Calculated properties

| Formula | Symmetry | Case | Method | Remark | Result | expt. |
|---|---|---|---|---|---|---|
| HfZrO4 | Pc | - | PET-OMAD-S (machine-learned potential) | - | minimum optical phonon frequency ω_min at the Γ point (imaginary modes negative) 100.4 cm-1 | - |
| hexagonal LuRu3B2 | P6/mmm, #191 | -1.5% biaxial strain in the (0001) plane | PET-OMat-S (machine-learned potential) | - | E_strain 7.463 meV per atom; average in-plane stress (σ_xx + σ_yy)/2 (tensile > 0) -6.280 GPa | - |
| V6Pd7Ga16 | Fm-3m | - | GGA-PBE | - | maximum spin magnetic moment on a single atom 1.800 μ_B | - |
| HfZr2TiN4 | Pmm2 | -1.5% uniaxial strain along [100] | GGA-PBE | - | near-Fermi-level density of states (DOS, window half-width ≈ 0.2 eV) 0.371 states/eV per atom; E_strain 2.798 meV per atom; σ_uniaxial (tensile > 0) -5.232 GPa | - |
| tetragonal Mn3Al | I4/mmm, #139 | -2% biaxial strain in the (001) plane | GGA-PBEsol | - | near-Fermi-level density of states (DOS, window half-width ≈ 0.2 eV) 0.982 states/eV per atom; Fermi-surface average of v_F 2.567 10⁵ m/s; electron spin polarization in an energy window around E_F -43.89 %; maximum spin magnetic moment on a single atom 2.363 μ_B; E_strain 3.767 meV per atom; average in-plane stress (σ_xx + σ_yy)/2 (tensile > 0) -2.584 GPa | - |
| monoclinic Sc6InN7 | C2/m, #12 | +6.75% shear strain between [010] and [100] | GGA-PBE | - | E_strain 25.91 meV per atom; shearing stress (τ) 10.50 GPa | - |
| ZrPtS4 | - | two-dimensional structure, -2% uniaxial strain in its plane, at right angles to a shortest lattice vector | HSE06@PBE | - | E_vac − E_CBM 4.86 eV | - |
| 2H-tungsten(IV) telluride | - | - | LDA+SOC | - | G_VRH 38.71 GPa; VRH Young's modulus 90.26 GPa; elastic stiffness constant C11 147.4 GPa; elastic stiffness constant C12 26.47 GPa; elastic stiffness constant C13 13.97 GPa | WTe2 (Pmn21): Young's modulus 149.1 GPa (monolayer) |
| monoclinic LaTaO4 | P21/c | +0.75% uniaxial strain along [100] | PET-OMat-S (machine-learned potential) | - | volume 14.0 Å³/atom | unstrained LaTaO4 (P21/c): volume 13.59 Å³/atom (diffraction) |
| tetragonal Pb2TiO4 | I4/mmm, #139 | - | MACE-MPA-0 (machine-learned potential) | - | volume 14.5 Å³/atom | - |
| trigonal Li2Ni2B2O7 | P-31c, #163 | - | PBE+U | - | cell length a 4.833 Å; cell parameter along the c axis 14.43 Å | - |
| cubic Zr3SiO8 | P-43m, #215 | +1.2% uniaxial strain along [110] | r²SCAN | doubtful | hole effective mass m_h* harmonically averaged over directions 2.954 m₀ | - |
| Mn6Ni2CN | P4/mmm | - | PET-OMat-S (machine-learned potential) | - | formation enthalpy -0.11 eV atom⁻¹ | - |
| tetragonal SrPbZrTiO6 | P4mm, #99 | -1.5% uniaxial strain along [001] | GGA-PBEsol | - | volume 13.1 Å³/atom | - |
| orthorhombic BaPbHf2O6 | Pmm2, #25 | - | GGA-PBE | - | effective mass of electrons 0.91 m₀ | - |
| cubic barium difluoride | - | +1.6% uniaxial strain along [111] | GGA-PBE | doubtful | volume 20.4 Å³/atom | unstrained BaF2 (Fm-3m): volume 19.86 Å³/atom (diffraction) |
| InAlAsSb | Pmm2 | - | GGA-PBE | - | formation enthalpy -0.23 eV atom⁻¹ | - |
| tetragonal Rb2CoNiF6 | P4/mmm, #123 | - | PBE+U | - | volume 14.4 Å³/atom | - |
| antifluorite dilithium sulfide | - | +1% biaxial strain in the (001) plane | WC | - | E_strain 0.898 meV per atom; average in-plane stress (σ_xx + σ_yy)/2 (tensile > 0) 0.901 GPa | - |
| trigonal VTaHfC3 | P3m1, #156 | on the lattice of VTaNbC3 | GGA-PBEsol | - | near-Fermi-level density of states (DOS, window half-width ≈ 0.2 eV) 0.276 states/eV per atom; direction-averaged ω_p 4.008 eV; Drude ħω_p (ab-plane component) 4.119 eV; bare c-axis plasma frequency ω_p,c 3.778 eV; direction-averaged ρλ 15.56 10⁻¹⁶ Ω m²; resistivity–mean free path product in the basal plane 14.60 10⁻¹⁶ Ω m² | - |
| monoclinic Cs2Pb2Cl3Br3 | Cm, #8 | - | HSE06@PBE | - | calculated band gap 2.12 eV | CsPbBr1.5Cl1.5 (alloy, Pnma): band gap 2.6 eV (diffuse reflectance) |
| TaWS2Se2 | P-6m2 | - | GGA-PBE | - | near-Fermi-level density of states (DOS, window half-width ≈ 0.2 eV) 0.440 states/eV per atom | - |
| 4H-carborundum | - | -0.8% biaxial strain in the (0001) plane | GW (G0W0@PBE) | - | calculated band gap 3.01 eV | unstrained SiC (4H, P63mc): band gap 3.26 eV (300 K) |
| HfSeTe | - | two-dimensional structure | HSE | doubtful | E_vac − E_CBM 5.01 eV | - |